| compound | space group | system | lab value | theory | remark | result |
|---|---|---|---|---|---|---|
| ScInN₂ | R3̄m | -0.75% uniaxial strain along [0001] | - | DFT-LDA | - | strain energy per atom 0.670 meV per atom; applied uniaxial stress (σ > 0 for tension) -2.460 GPa |
| BiIn₂GaSe₆ | R3 | +3.6% shear strain between [11-20] and [0001] | - | DFT (PBE) | - | strain energy per atom 1.682 meV per atom; shear stress 0.553 GPa |
| SnSiO₄ | C2 | - | - | DFT (PBE) | - | me* 0.64 m₀ |
| NaBiS₂ | R3̄m | - | NaBiS2 (alloy, Fm-3m): band gap 1.4 eV (nanostructure, optical absorption) | HSE03 | - | computed minimum direct band gap 2.121 eV |
| KAuS₅ | Ibam | +2.4% shear strain between [010] and [001] | - | DFT (PBE) | - | mean NN distance 2.300 angstrom; smallest first-neighbour distance of gold 2.320 angstrom; longest center-to-vertex distance in the Au coordination polyhedron 2.320 angstrom |
| tetragonal HfO₂ | - | - | HfO2 (phase not stated): density 10.1 g/cm³ | DFT (PBEsol) | - | unit cell dimension a 3.552 angstrom; c-axis length 5.131 angstrom; mass per unit volume 10.80 g/cm³; mean NN distance 2.057 angstrom; smallest first-neighbour distance of oxygen 2.057 angstrom; longest center-to-vertex distance in the O coordination polyhedron 2.057 angstrom |
| ZrSe2 | - | sheet, on the lattice of PtSe2 | - | DFT (r2SCAN) | - | IP 5.73 eV |
| alpha-TiO | C2/m | - | - | WC | - | density of electronic states g(E) within roughly 0.2 eV on either side of the Fermi level 0.387 states/eV per atom |
| TaMo₂WAs₆ | Cm | - | - | PET-MAD-S 1.6 (machine-learned potential) | - | isotropic shear modulus μ (Hill approximation) 69.71 GPa; aggregate Young's modulus Y (VRH) 169.0 GPa; Poisson's ratio νH in the Hill approximation 0.212; polycrystalline longitudinal sound velocity 4.550 km s⁻¹; transverse acoustic velocity vT in polycrystalline form 2.750 km s⁻¹; θD from the mean sound velocity 344.6 K |
| LaNbO₄ | P4̄m2 | - | LaNbO4 (monoclinic fergusonite, C2/c): band gap 4.35 eV (powder, UV-vis diffuse reflectance) | hybrid DFT (HSE06) | - | computed minimum direct band gap 3.446 eV |
| HfSe₂ | - | two-dimensional structure, +1% biaxial strain in its plane | - | PBE+SOC | - | electron affinity 4.92 eV |
| Si₃C₅ | P4̄3m | - | - | DFT (r2SCAN) | - | lowest zone-center optical phonon frequency (negative if imaginary) 395.0 cm-1 |
| Li4Fe2OF8 | Cc | - | - | PBE+U | - | unit cell dimension a 8.795 angstrom; cell length b 5.121 angstrom; c-axis length 13.99 angstrom; interaxial angle β in the conventional cell 90.00 degrees |
| 3R-AgNiO2 | R-3m | - | a = 2.939, c = 18.37 Å (diffraction) | DFT (PBEsol) | - | mass per unit volume 7.426 g/cm³; mean NN distance 1.969 angstrom; unit cell dimension a 2.904 angstrom; c-axis length 18.24 angstrom; ⟨dNN⟩ (Ni site, 6-fold coordination) 1.933 angstrom |
| Ti₂TaAl₅ | Pmm2 | - | - | PET-OMAD-S (machine-learned potential) | - | cell volume per atom 15.7 Å³/atom |
| MoIr | P-6m2 | - | - | DFT-LDA | - | density of electronic states g(E) within roughly 0.2 eV on either side of the Fermi level 0.760 states/eV per atom; mean magnitude of the group velocity on the Fermi surface 5.904 10⁵ m/s |
| W2Mo | P-3m1 | - | - | DFT (PBEsol) | - | density of electronic states g(E) within roughly 0.2 eV on either side of the Fermi level 0.499 states/eV per atom; mean magnitude of the group velocity on the Fermi surface 7.926 10⁵ m/s |
| FeZnPBr | R3m | - | - | rev-vdW-DF2 | not the ground state | mass per unit volume 5.500 g/cm³; mean NN distance 2.483 angstrom; unit cell dimension a 3.548 angstrom; c-axis length 19.28 angstrom; ⟨dNN⟩ (Fe site, 9-fold coordination) 2.788 angstrom |
| Zr3Al3C5 | P63/mmc | +2% biaxial strain in the (0001) plane, other dimensions held | - | DFT (PBEsol) | - | density of electronic states g(E) within roughly 0.4 eV on either side of the Fermi level 0.100 states/eV per atom; strain energy per atom 15.58 meV per atom; average in-plane stress (tensile positive) 9.931 GPa |
| Ta2O5 | Cmmm | +1.5% uniaxial strain along [100] | - | PET-OMAD-S (machine-learned potential) | - | strain energy per atom 2.245 meV per atom; applied uniaxial stress (σ > 0 for tension) 3.508 GPa |
| Cs₂InSbBr₆ | Fm3̄m | -3% biaxial strain in the (111) plane | - | DFT (PBE) | - | cell volume per atom 41.1 Å³/atom |
| LuCdSn | F-43m | - | - | DFT (PBEsol) | without LO-TO splitting | highest Γ-point phonon frequency 148 cm-1 |
| GaAlSb₂ | Cm | +3% uniaxial strain along [010] | - | DFT (r2SCAN) | - | unit cell dimension a 14.40 angstrom; cell length b 4.491 angstrom; c-axis length 12.14 angstrom; mass per unit volume 4.761 g/cm³; mean NN distance 2.665 angstrom; smallest first-neighbour distance of gallium 2.660 angstrom |
| HfZrO₄ | P2₁ | - | - | DFT (PBEsol) | - | smallest first-neighbour distance of zirconium 2.038 angstrom; longest center-to-vertex distance in the Zr coordination polyhedron 2.248 angstrom |